DFT-r2SCAN gives YbNbN2 in R-3m a volume of 11.8 Å³ per atom.
rev-vdW-DF2 gives TlIF in No. 12 a volume of 30.2 Å³ per atom.
DFT-r2SCAN gives AgLi2 in No. 191 a volume of 16.1 Å³ per atom.
DFT-r2SCAN predicts that AlMg2Si3 in No. 123 has a volume of 16.4 Å³ per atom.
DFT-r2SCAN gives PtLi2H in No. 166 a volume of 10.7 Å³ per atom.
DFT-HSE06 gives lithium magnesium orthosilicate (Li2MgSiO4) in No. 82 a volume of 10.3 Å³ per atom. In experiments on Li2MgSiO4 (P21/c), the volume is 10.51 Å³/atom (diffraction).
DFT-r2SCAN gives calcium hydride bromide (CaHBr) in No. 129 a volume of 20.2 Å³ per atom. Experiment gives it a volume of 19.62 Å³/atom (diffraction).
DFT-r2SCAN gives Cd5B3O9Br in No. 8 a volume of 12.9 Å³ per atom.
DFT-PBEsol predicts that A15 Nb3Sn in Pm-3n has a volume of 18.2 Å³ per atom. Measurements on it find a volume of 18.33 Å³/atom (diffraction).
DFT-r2SCAN gives Ga2Zn2Sr in No. 139 a volume of 20.1 Å³ per atom.
r²SCAN+rVV10 gives Sn4AgAs4P in No. 166 a volume of 22.1 Å³ per atom.
DFT-r2SCAN gives BaSrH3 in P3m1 a volume of 20.1 Å³ per atom.
vdW-DF3-opt2 predicts that SnBi2I2 in No. 166 has a volume of 38.9 Å³ per atom.
DFT-r2SCAN gives AuLi2 in No. 140 a volume of 17.9 Å³ per atom.
optB86b-vdW predicts that Mg2Al2Se5 in P-3m1 has a volume of 23.4 Å³ per atom.
r²SCAN+rVV10 predicts that CdCuScP2 in No. 156 has a volume of 18.3 Å³ per atom.
DFT-r2SCAN predicts that BiAuLi2 in No. 225 has a volume of 18.1 Å³ per atom. When BiAuLi2 (F-43m) is measured, the volume is 18.38 Å³/atom (diffraction).
DFT-PBEsol predicts that potassium trifluorostannate(II) (KSnF3) in No. 161 has a volume of 19.2 Å³ per atom. When KSnF3 (P-1) is measured, the volume is 19.00 Å³/atom (293 K, diffraction).
r²SCAN+D4 predicts that AcAsTe in No. 11 has a volume of 31.8 Å³ per atom.
DFT-r2SCAN gives Sn3NiAc in No. 65 a volume of 25.6 Å³ per atom.
DFT-r2SCAN gives HfTaTc in Cmcm a volume of 17.6 Å³ per atom.
DFT-r2SCAN gives MS2-lithium monoboride in No. 194 a volume of 11.4 Å³ per atom.
DFT-r2SCAN gives Al7Ga2V3 in No. 139 a volume of 14.4 Å³ per atom.
DFT-r2SCAN gives K2CuSb in Cmcm a volume of 32.5 Å³ per atom.
DFT-r2SCAN gives WPaAlO7 in No. 160 a volume of 22.5 Å³ per atom.
r²SCAN+rVV10 predicts that ZnC2PH6Cl in No. 36 has a volume of 12.5 Å³ per atom.
r²SCAN+rVV10 predicts that uranyl selenite (UO2(SeO3)) in No. 11 has a volume of 14.8 Å³ per atom. Experiment gives it a volume of 15.22 Å³/atom (diffraction).
DFT-r2SCAN gives sodium yttrium sulfide (NaYS2) in No. 166 a volume of 22.7 Å³ per atom. Experimentally, it has a volume of 22.49 Å³/atom (302 K, diffraction).
rev-vdW-DF2 predicts that hafnium tritelluride (HfTe3) in No. 12 has a volume of 28.7 Å³ per atom.
DFT-r2SCAN gives silver vanadium trioxide (AgVO3) in No. 26 a volume of 12.8 Å³ per atom. Experiment gives AgVO3 (C2/c) a volume of 14.08 Å³/atom (diffraction).
DFT-r2SCAN predicts that AcPrO2Te in No. 63 has a volume of 23.4 Å³ per atom.
DFT-r2SCAN predicts that Li3S in P63/m has a volume of 15.2 Å³ per atom.